Computed values

Crystal  Space group  System  Theory  Result  lab value
orthorhombic InHgF$_{5}$  Cmcm, no. 63  -  r²SCAN  highest Gamma-point phonon wavenumber of the calculated cell 523.8 cm-1  -
Sn4Ge2SeS5  Cm  -  GGA-PBEsol  mean Se–neighbor distance (6 nearest neighbors) 2.867 Å; mean S–neighbor distance (6 nearest neighbors) 2.828 Å  -
Co2HfSi2  I4/mmm  +1% biaxial strain in the (110) plane  HSE  theoretical VBM–CBM gap 0.00 eV  -
anti-rutile Ti$_{2}$N  -  -  PET-OMat-S (machine-learned potential)  volume 12.4 A^3/atom  volume 12.37 Å³/atom (diffraction)